Simulation summary

formula & space group & theory & remark & volume per atom [Å3/atom] & observed \\
\hline
Ta$_{3}$NbV$_{2}$N$_{6}$ & P3 & MACE-MPA-0 (machine-learned potential) & - & 10.7 & - \\
Mn2Cu3 & C2/m & GGA-PBEsol & - & 11.9 & - \\
Sn$_{2}$GeSi$_{5}$ & Cm & GFN1-xTB (tight binding) & - & 24.3 & - \\
PbSnS$_{2}$ & Amm2 & rVV10 & - & 26.1 & - \\
Si3GeC4 & Pm-3m & GGA-PBE & - & 8.9 & - \\
K$_{2}$Ag$_{2}$SiGeO$_{6}$ & C2 & r²SCAN & - & 14.5 & - \\
D022-TiGa$_{3}$ & - & GGA-PBE & - & 15.9 & volume 15.67 Å³/atom (diffraction) \\
GaAlP2 & Pmn21 & GFN1-xTB (tight binding) & - & 21.9 & - \\
D022 TiAl$_{3}$ & - & PET-OMat-S (machine-learned potential) & - & 15.8 & - \\
Pd2Si & P-62m & SevenNet-0 (machine-learned potential) & doubtful: it relaxed to a cell whose proportions differ from the given one's by over 8% & 14.6 & volume 13.94 Å³/atom (diffraction) \\
TaP$_{2}$ & C2/m & GGA-PBEsol & - & 15.6 & - \\
Ba$_{3}$SiO$_{5}$ & I4/mcm & r²SCAN & - & 16.7 & volume 16.62 Å³/atom (diffraction) \\
PtPdSi$_{2}$ & Pmn2$_{1}$ & GGA-PBEsol & - & 14.8 & - \\
Y4SeSTe4 & Imm2 & LDA & - & 32.8 & - \\
In6Ga2Te3Se5 & Pm & MACE-MPA-0+D3(BJ) (machine-learned potential) & - & 30.5 & - \\
La$_{3}$TiAl$_{2}$O$_{9}$ & P$\bar{3}$m1 & GGA-PBE & - & 11.5 & - \\
TlAuP2 & R3m & PET-MAD-S 1.6 (machine-learned potential) & - & 23.9 & - \\
ZrSi$_{2}$N$_{4}$ & Fd$\bar{3}$m & PET-OMAD-S (machine-learned potential) & - & 10.1 & - \\
MnFeNi & I4mm & SevenNet-l3i5 (machine-learned potential) & - & 10.8 & - \\
CuAl2-type Fe$_{2}$B & - & GGA-PBEsol & - & 8.7 & volume 9.24 Å³/atom (diffraction) \\
PbSeO3 & P21/m & r²SCAN & - & 16.0 & volume 16.00 Å³/atom (diffraction) \\
RhNiPb$_{4}$ & I422 & GGA-PBE & - & 22.6 & - \\
InGaO$_{3}$ & R3m & GGA-PBE & - & 12.0 & InGaO3 (P63/mmc): volume 11.42 Å³/atom (diffraction) \\
WSSe & Cm & PBE+D3(BJ) & - & 18.7 & - \\